DFT results

B20 NiSi (P2$_{1}$3), (001) surface plane, 8.9 Å thick by r2SCAN => E$_{vac}$ − E$_{F}$ 4.80 eV; vs experimental value: NiSi (Pnma): work function = 4.82 eV
GeRu$_{2}$Si (P2$_{1}$), (100) surface plane, 14.3 Å thick by AM05 => E$_{vac}$ − E$_{F}$ 4.55 eV
1T-Te$_{2}$V (P-3m1), free-standing 2D crystal, 2 ML by PBE+D3(BJ) => E$_{vac}$ − E$_{F}$ 4.58 eV; vs experimental value: Te2V (P-3m1): work function = 4.7 eV (film, 1 layer, (001) face, 300 K, synchrotron photoemission)
AgAl (R-3m), (10-11) surface plane, 5.1 Å thick by PBE => E$_{vac}$ − E$_{F}$ 4.28 eV
face-centered cubic Ir, (001) surface plane, 3.8 Å thick by optB86b-vdW => E$_{vac}$ − E$_{F}$ 5.93 eV; vs experimental value: work function = 5.67 eV (fcc, single crystal, (001) face)
CoRuSi$_{2}$ (P2$_{1}$), (001) surface plane, 9.1 Å thick by PBEsol => E$_{vac}$ − E$_{F}$ 4.57 eV
BaGaPtZn (R3m), (11-20) surface plane, 6.6 Å thick by LDA => E$_{vac}$ − E$_{F}$ 2.38 eV
Si$_{2}$TiZr, (100)-oriented slab, film thickness ~7 Å, plane indexed on the ordered lattice, Hf replacing the outermost Ti atoms by PBE => E$_{vac}$ − E$_{F}$ 3.65 eV
CuO$_{2}$Sn (Cm), free-standing 2D crystal, layer count 1 by rVV10 => E$_{vac}$ − E$_{F}$ 4.53 eV
Te$_{2}$W (Pmn2$_{1}$), free-standing 2D crystal, 2 ML by PBE+D3(BJ) => E$_{vac}$ − E$_{F}$ 4.39 eV; vs experimental value: Te2W (Pmn21): work function = 4.9 eV ((001) face, laser ARPES)
HfSe$_{2}$Te$_{2}$Zr (P2/m), free-standing 2D crystal, layer count 1 by LDA+SOC => E$_{vac}$ − E$_{F}$ 5.20 eV
GdN, (001) film, about 10 Å thick by PBE => E$_{vac}$ − E$_{F}$ 2.64 eV
S$_{2}$Ti (P-3m1), free-standing 2D crystal, 3 ML by PBE+D3(BJ) => E$_{vac}$ − E$_{F}$ 5.83 eV
Al$_{2}$NiPt (Pmmm), (110) surface plane, 4.2 Å thick by PBE => E$_{vac}$ − E$_{F}$ 4.90 eV
AsCuMg (P4/nmm), (001) surface plane, 12.6 Å thick by PBE (remark: doubtful) => E$_{vac}$ − E$_{F}$ 3.32 eV
Bi, (11-20)-oriented slab, ca. 14 Å thick, outermost bismuth exchanged for arsenic by PBE => E$_{vac}$ − E$_{F}$ 4.52 eV